* RuCoPaLa4 (#9): DFT (r2SCAN) theoretical band gap 0.00 eV
* Al2Be2Cu2Co3 (#107): DFT (r2SCAN) theoretical band gap 0.00 eV
* Li3Al2 (R-3m): r2SCAN+rVV10 theoretical band gap 0.00 eV
* Ca(N3)2 (C2/c): hybrid DFT (HSE06) theoretical band gap 4.98 eV
* AgSbCl6 (#148): hybrid DFT (HSE06) theoretical band gap 2.15 eV
* SnNa2P2 (#36): hybrid DFT (HSE06) theoretical band gap 0.92 eV
* PdSrCl6 (#216): hybrid DFT (HSE06) theoretical band gap 1.92 eV
* LiRh (P-6m2): DFT (r2SCAN) theoretical band gap 0.00 eV; vs lab value: band gap = 0 eV (a metal, no gap)
* chalcopyrite cadmium silicon diphosphide: evGW0 theoretical band gap 2.10 eV; vs lab value: band gap = 2.2 eV (chalcopyrite, 0 K)
* aurous cyanide (AuCN) (#160): hybrid DFT (HSE06) theoretical band gap 4.20 eV
* ZnSr2N2 (#139): hybrid DFT (HSE06) theoretical band gap 1.69 eV
* ReNb3Cs2O12 (#146): DD-r2SCANH with spin-orbit coupling theoretical band gap 3.86 eV